First-principles data

Compound	Symmetry	System	measured	Functional	Remark	Result
ordered GaAs0.75Sb0.25	Pmm2	-	-	PET-OMat-S (machine-learned potential)	-	elastic Debye temperature 294.9 K
O6Sr2TaTi	P4/mmm	(001)-plane biaxial strain: +0.75%	-	PET-MAD-S 1.6 (machine-learned potential)	-	volume 13 Å³/atom
Nb	Im-3m	at 4 GPa	-	r²SCAN	-	density of states within about 0.2 eV of the Fermi level 1.416 states/eV per atom; mean Fermi velocity 5.984 10⁵ m/s
CdGeTe4Tl2	I-42m	+1% uniaxial strain parallel to [001]	-	GGA-PBEsol	-	energy relative to the unstrained cell 0.386 meV/atom; uniaxial stress, positive in tension 0.456 GPa
ordered BaZr0.5Hf0.5O3	P4/mmm	-	-	GW (G₀W₀@PBE)	-	calculated band gap 4.8 eV
WZ AlAs	-	-	AlAs (zinc blende, F-43m): highest zone-centre phonon 363 cm⁻¹ (Raman)	PET-MAD-S 1.6 (machine-learned potential)	without LO-TO splitting	highest zone-center phonon 368 cm-1
GaInMgO4	R3m	-	-	SevenNet-l3i5+D3(BJ) (machine-learned potential)	-	lowest optical phonon at the zone centre (negative if imaginary) 96.01 cm⁻¹
CoCuSn2	P-3m1	(11-20)-plane biaxial strain: -1%	-	GGA-PBEsol	-	volume 17 Å³/atom